Calculations on CrAl2N3 (space group Pmmn) with revPBE (remark: not the ground state; doubtful) yield a DOS near EF (about ±0.4 eV) of 0.270 states/eV per atom and a spin polarization P close to the Fermi level of 49.52 %.

With DFT-LDA, we obtain for In2CS (space group P3m1) (remark: doubtful) a C44 of 20.18 GPa, a Voigt-Reuss-Hill Poisson ratio ν_VRH of 0.320, a polycrystalline P-wave velocity of 4.689 km/s, a shear sound speed (polycrystalline) of 2.413 km/s and a ΘD (elastic) of 296.2 K.

In the lab, AgI (P63mc) shows a highest zone-centre phonon of 112 cm⁻¹ (nanostructure, Raman scattering). Calculations on tetragonal AgI (space group P4/nmm) (+3% biaxial strain in the (001) plane) with optB88-vdW (remark: without LO-TO splitting) yield a highest-frequency Γ mode without LO–TO splitting of 110 cm^-1.

Calculations on GaBNAs (space group P3m1) (P = 1 GPa) with r2SCAN meta-GGA yield a DOS near EF (about ±0.2 eV) of 0.183 states/eV per atom.

With PBE0@PBE, we obtain for an isolated sheet of NbSeSCl2 (lattice fixed to that of NbSeSBr2) a calculated smallest valence-to-conduction band gap at the same k-point of 3.013 eV.

With GFN1-xTB (tight binding), we obtain for CoNiSi4 (space group P4/mmm) (+0.75% [100] uniaxial strain) a volume of 14.2 Å³/atom.

Calculations on Ca6PSbCl6 (space group P4/mmm) with DFT (PBEsol) yield a volume of 27.7 Å³/atom.

Calculations on TiWO5 (space group Pmn21) with DFT-LDA (remark: doubtful: it includes the strain energy of another functional's geometry) yield a ΔHf of -2.79 eV atom⁻¹.

With DFT-LDA, we obtain for AgNiSbCl (space group R3m) a DOS near EF (about ±0.2 eV) of 0.559 states/eV per atom and an average electron speed at the Fermi level of 3.422 10⁵ m/s.

With PET-OMat-S (machine-learned potential), we obtain for NbRhCo2 (space group P4/mmm) a G_VRH of 125.0 GPa, a modulus of elasticity (Hill average) of 315.7 GPa, a C11 of 339.8 GPa, a C12 of 180.6 GPa, a C13 of 159.3 GPa and a C33 of 323.7 GPa.

Calculations on ordered In0.5Al0.5N (space group Cm) with DFT-LDA (remark: doubtful: it includes the strain energy of another functional's geometry) yield a ΔHf of -0.88 eV atom⁻¹.

Calculations on Zn2HfO4 (space group Fd-3m) with DFT (PBE) yield a volume of 12.0 Å³/atom.